First-principles data

crystal; symmetry; system; experiment; theory; remark; result
tetragonal AgPt4Sb3Sr2; P-4m2; -; -; N12; -; volume 22.2 Å³/atom
orthorhombic ZrGe (zirconium monogermanide); Pnma; external pressure of 2 GPa; -; SCAN; -; volume 18.4 Å³/atom
Mo2Re2S5TeSe2; Pm; +1.5% uniaxial strain along [100], other dimensions held; -; r²SCAN+D3(BJ); -; "mean distance to the nearest neighbour 2.426 Å; shortest distance from Mo to its first shell of neighbours 2.385 Å; longest distance from Mo to its first shell of neighbours 2.724 Å"
orthorhombic lanthanum orthotantalate; -; +2.25% [001]/[100] shear strain; -; HLE17; doubtful; hole mass (harmonic mean over directions) 3.139 m_e
triclinic C9H5N; P-1; external pressure of 3 GPa; C9H5N (P-1) at ambient pressure: volume 11.57 Å³/atom (173 K, diffraction); HSE06+D3(BJ); doubtful: the cell isn't fully relaxed; volume 9.2 Å³/atom
hexagonal CaSiZn; P6_3/mmc; (0001)-plane biaxial strain: -2.25%; -; DFT-PBEsol; -; "density of states within about 0.2 eV of the Fermi level 0.299 states/eV per atom; energy relative to the unstrained cell 10.70 meV/atom; mean in-plane stress, positive in tension -3.658 GPa"
rhombohedral FeO6Sc3; R-3; -; -; DFT-HSE06; not the ground state; theoretical band gap 3.55 eV
Ba2CdN2; I4/mmm; +1% uniaxial strain along [110]; -; DFT-r2SCAN; doubtful; electron effective mass 0.70 m_e
orthorhombic Al3As2InN2; Cmm2; -; -; vdW-DF2; doubtful: it includes the strain energy of another functional's geometry; formation energy -0.57 eV/atom
tetragonal BiO2Y2; I4/mmm; external pressure of 2.5 GPa; -; PET-OMAD-S (machine-learned potential); -; volume 19.0 Å³/atom
Bi4SeSTe4; Pm; -; -; HSE06+D3; -; "theoretical smallest direct gap 1.065 eV; hole mass (harmonic mean over directions) 0.311 m_e"
tetragonal GaRe2Ta; P4/mmm; -; -; SCAN; -; "density of states within about 0.2 eV of the Fermi level 0.706 states/eV per atom; mean Fermi velocity 4.868 10⁵ m/s"
tetragonal BiFeO3 (bismuth iron oxide); P4mm; +3% uniaxial strain parallel to [100]; -; r²SCAN+rVV10; -; electron effective mass 0.34 m_e
HfTaTi2O8; C2/m; -; -; DFT-PBEsol; -; theoretical band gap 0.00 eV
PtTl2F6; P-3m1; +3% uniaxial strain along [1-100]; -; DFT-r2SCAN; doubtful: two programs disagree under PBEsol; extinction coefficient at 193 nm 0.890
EuRh2; Fd-3m; -1.2% biaxial strain in the (001) plane; -; DFT-r2SCAN; -; magnetic moment 2.09 μB/atom